Simulation summary

Within BEEF-vdW, zinc-blende HgSe (F-43m) (remark: without LO-TO splitting) is found to have a top optical phonon of 103 cm-1. Experiment gives it a highest zone-centre phonon of 132 cm⁻¹ (far-infrared reflectivity).
Within HSE06+D3, pyrochlore La2Hf2O7 (Fd-3m, cubic) (remark: without LO-TO splitting) is found to have a top optical phonon of 781 cm-1. Experimentally, La2Hf2O7 (Fd-3m) has a highest zone-centre phonon of 755 cm⁻¹ (pyrochlore, powder, highest Raman-active mode, F2g, Raman spectroscopy).
rock-salt TiN (Fm-3m) was studied in PBE+D3 (remark: without LO-TO splitting), where its top optical phonon equals 538 cm-1.
Within r²SCANh, AlSb (remark: without LO-TO splitting) is found to have a top optical phonon of 318 cm-1. In experiments on AlSb (F-43m), the highest zone-centre phonon is 319 cm⁻¹ (infrared reststrahlen reflectivity).
Within optB86b-vdW, orthorhombic YFeO3 (remark: without LO-TO splitting) is found to have a top optical phonon of 566 cm-1.
Within r²SCAN+D3, alpha-KHF2 (I4/mcm) (remark: without LO-TO splitting) is found to have a top optical phonon of 1378 cm-1. In the lab, it shows a highest zone-centre phonon of 1450 cm⁻¹ (infrared absorption between 90 and 293 K).
AlN (F-43m) was studied in r²SCAN-L (remark: without LO-TO splitting), where its top optical phonon equals 662 cm-1. Measurements on AlN (F-43m) find a highest zone-centre phonon of 646 cm⁻¹ (film, infrared spectroscopic ellipsometry).
Within PET-OMAD, harmonic, on a structure that the potential relaxed and DFT didn't, CsCl-type TlI (Pm-3m) (remark: without LO-TO splitting) is found to have a top optical phonon of 30 cm-1. When it is measured, the zone-centre TO phonon is 53 cm⁻¹ (CsCl type, infrared absorption).
cubic SrF2 was studied in vdW-DF2 (remark: without LO-TO splitting), where its top optical phonon equals 278 cm-1. In experiments on it, the highest zone-centre phonon is 383 cm⁻¹ (fluorite, 300 K).
Within PBEsol, harmonic, on the crystal relaxed again in that, rutile-type MnF2 (remark: without LO-TO splitting) is found to have a top optical phonon of 452 cm-1. In experiments on it, the highest zone-centre phonon is 476 cm⁻¹ (polarized Raman scattering at room temperature).
Within optB86b-vdW, wurtzite InN (P63mc) (remark: without LO-TO splitting) is found to have a top optical phonon of 552 cm-1. As measured, InN (F-43m) has a highest zone-centre phonon of 457 cm⁻¹ (film, Raman scattering).
Within vdW-DF2, tetragonal AgGaS2 (remark: without LO-TO splitting) is found to have a top optical phonon of 304 cm-1. As measured, it has a highest zone-centre phonon of 368 cm⁻¹ (a transverse E mode).